Relaxed structures from a DFT study of cubic ZnS (F-43m) with Br on 6.25% of the S sites (1.6×10²¹ cm⁻³); periodic array of neutral dopants, at the undoped r2SCAN lattice

They can include metastable forms, forms that only their symmetry keeps from distorting, and reference structures, such as a clean host or a free molecule. Many lattices were held, and may come from another functional.

A doped cell (Zn16S15Br), relaxed in r2SCAN on the undoped crystal's lattice:
{"group": "I-43m", "cell": {"a": 10.78}, "sites": [["Br", "2a", 0, 0, 0], ["S", "6b", 0, 0, 0.5], ["S", "24g", 0.0022, 0.2518, 0.2518], ["Zn", "8c", 0.1415, 0.1415, 0.8585], ["Zn", "24g", 0.124, 0.3758, 0.6242]]}
